Computed values

DFT (LDA) run on Y4NiS3 (R-3m, #166), (01-18)-oriented surface, no spin finished: surface energy per unit area = 0.91 J m-2
Boltzmann equation in r2SCAN, with Ga's mass set to 27 run on chalcopyrite copper gallium sulfide, temperature: 300, mass of: Ga, mass: 27.0 finished: relative coherence contribution to the lattice thermal conductivity at 300 K (BTE, r2SCAN, one element's mass changed) = 1.59 %, four-phonon scattering fraction for heat-carrying modes at 300 K from the Boltzmann transport equation with r2SCAN and an altered atomic mass for one element = 12.1 %, phonon MFP at 50% κL accumulation at 300 K from the r2SCAN BTE with the atomic mass of one element modified = 298.4 nm, a-axis lattice thermal conductivity κ_lat at 300 K with mass substitution on one element (r2SCAN, phonon BTE) = 7.45 W m⁻¹ K⁻¹, κl,b (300 K, BTE, r2SCAN, mass substitution on one element) = 7.45 W m⁻¹ K⁻¹, phonon thermal conductivity in the c direction at 300 K from the BTE with r2SCAN force constants and one element assigned a different mass = 8.32 W m⁻¹ K⁻¹
DFT-r2SCAN run on alpha-BaZn2As2 (Pnma, #62) finished: a-axis lattice thermal conductivity at 300 K (r2SCAN, phonon BTE) = 1.73 W m⁻¹ K⁻¹, κL along b at 300 K (r2SCAN, phonon BTE) = 2.95 W m⁻¹ K⁻¹, lattice thermal conductivity along the c axis at 300 K (BTE, r2SCAN) = 1.93 W m⁻¹ K⁻¹, r2SCAN BTE mean free path Λ50 at 50% thermal conductivity accumulation at 300 K = 25.3 nm, directionally averaged lattice thermal conductivity κl at 300 K for a monoisotopic composition (Peierls–Boltzmann equation, r2SCAN) = 2.22 W m⁻¹ K⁻¹, four-phonon scattering fraction for heat-carrying modes at 300 K from the Boltzmann transport equation with r2SCAN = 6.0 %
Boltzmann equation in r2SCAN run on Mg8ZnN6 (P63/mcm, #193) finished: off-diagonal fraction κOD/κL at 300 K (BTE, r2SCAN) = 10.95 %, r2SCAN Boltzmann-transport lattice thermal conductivity anisotropy (highest/lowest direction) at 300 K = 1.42, r2SCAN BTE phonon thermal conductivity κph in the direction of poorest heat conduction at 300 K = 5.91 W m⁻¹ K⁻¹, mean fractional phonon linewidth at T = 300 K from r²SCAN Boltzmann transport calculations = 2.75 %, lattice thermal conductivity (κxx + κyy + κzz)/3 at 300 K (r2SCAN, BTE) = 6.74 W m⁻¹ K⁻¹, isotropically averaged lattice contribution to the thermal conductivity for a crystallite size of 20 nm at 300 K (DFT, r2SCAN) = 3.1 W m⁻¹ K⁻¹
r2SCAN+rVV10 run on SnTa2O6 (C2/c) finished: maximum acousto-optic figure of merit M2 for longitudinal waves = 6.20 10⁻¹⁵ s³/kg, maximum n⁷p²/(ρv) for Brillouin scattering = 418.3 10⁻⁹ m² s/kg, orientation-averaged dn/dp = 5.92 10⁻³ per GPa, max. stress optical coefficient (SOC) = 9.90 per TPa
DFT-r2SCAN run on LiPd6In8 (R-3, #148) finished: enthalpy of formation = -0.56 eV/atom
Boltzmann equation in r2SCAN run on 3R-copper scandium oxide finished: off-diagonal fraction κOD/κL at 300 K (BTE, r2SCAN) = 0.67 %, κL,max/κL,min (r2SCAN, 300 K) = 1.5, lattice thermal conductivity along the least conductive direction at 300 K (r2SCAN) = 19.24 W m⁻¹ K⁻¹, mean fractional phonon linewidth ⟨Γ/ω⟩ at T = 300 K from r²SCAN = 1.6 %, lattice thermal conductivity (κxx + κyy + κzz)/3 at 300 K (r2SCAN, BTE) = 22.44 W m⁻¹ K⁻¹
r2SCAN, at 300 K with vibrations run on Ti2MoCu (P4/mmm, #123) finished: r2SCAN volume at 300 K including vibrational effects = 15.21 Å^3/atom
r2SCAN+U run on Li4V7O12 (P-1, #2) finished: bulk modulus K = 128 GPa
derived from AMSET without the carriers' screening of phonons (r2SCAN's bands fitted to HSE06's, with spin-orbit coupling), and from the phonons' Boltzmann equation (r2SCAN) run on wurtzite-stannite Cu2CdGeS4 (Pmn21) finished: peak n-type ZT at 600 K with the lattice thermal conductivity scaled from 300 K = 0.16
DFT-r2SCAN run on CdUO4 (R-3m) finished: V/N = 12.6 Å^3/atom; vs lab value: CdUO4 (Cmmm): volume = 14.09 Å³/atom (diffraction)
DFT-r2SCAN run on Ti2GaC MAX phase (P63/mmc, #194) finished: G-modulus = 119 GPa, modulus of elasticity = 283 GPa
Meep, on r2SCAN run on Tl5PbBi2 (Pbam) finished: wire-grid polarizer extinction ratio at 248 nm = 17.0 dB, 248 nm transmittance as a wire-grid polarizer = 49 %
DFT-r2SCAN run on Ni3InSn2 (P6/mmm, #191), (20-21)-oriented surface, no spin finished: E_vac − EF = 4.55 eV
DFT-r2SCAN run on elpasolite Rb2NaAlF6 (Fm-3m, #225) finished: high-frequency dielectric constant ε∞ (r2SCAN) = 2.04
DFT-r2SCAN run on CoZnGa2 (P42/mnm, #136) finished: V/N = 15.1 Å^3/atom
r2SCAN+rVV10 run on wurtzite cadmium telluride (P63mc, #186) finished: mass per unit volume = 5.75 g/cm^3, decomposition energy ΔEd (compound minus competing phases) = -289 meV/atom, cohesion energy = 2.41 eV/atom; vs lab value: density = 5.9 g/cm³ (wurtzite, 300 K); CdTe (zincblende, F-43m): cohesive energy = 2.08 eV per atom
DFT-r2SCAN run on TmGaO3 (P63cm, #185) finished: a-axis lattice thermal conductivity at 300 K (r2SCAN, phonon BTE) = 14.63 W m⁻¹ K⁻¹, κL along b at 300 K (r2SCAN, phonon BTE) = 14.63 W m⁻¹ K⁻¹, lattice thermal conductivity along the c axis at 300 K (BTE, r2SCAN) = 17.91 W m⁻¹ K⁻¹, r2SCAN BTE mean free path Λ50 at 50% thermal conductivity accumulation at 300 K = 143.0 nm, directionally averaged lattice thermal conductivity κl at 300 K for a monoisotopic composition (Peierls–Boltzmann equation, r2SCAN) = 15.81 W m⁻¹ K⁻¹, four-phonon scattering fraction for heat-carrying modes at 300 K from the Boltzmann transport equation with r2SCAN = 3.0 %
G0W0 with spin-orbit coupling run on CaSiTeO6 (P312, #149) finished: theoretical energy gap = 6.61 eV
DFT-r2SCAN run on SrMgSn (Pnma, #62) finished: G-modulus = 30 GPa, modulus of elasticity = 72 GPa
DFT-r2SCAN run on Y5Si3H (P63/mcm), (10-12) surface finished: surface energy per unit area = 1.15 J m-2
r2SCAN+U run on Mn2VO5 (C2/m, #12) finished: bulk modulus K = 67 GPa
DFT-HSE06 run on Sm6NpO12 (R-3, #148) (remark: 4f levels left out) finished: theoretical direct band gap = 3.73 eV, theoretical Eg^SOC = 3.39 eV
r2SCAN+rVV10 run on La3B2N4 (Immm) finished: mass per unit volume = 6.46 g/cm^3, decomposition energy ΔEd (compound minus competing phases) = -19 meV/atom, cohesion energy = 6.52 eV/atom, density of states at the Fermi energy = 0.12 per eV per atom; vs lab value: density = 6.43 g/cm³ (orthorhombic, single crystal, calculated from X-ray cell, X-ray diffraction)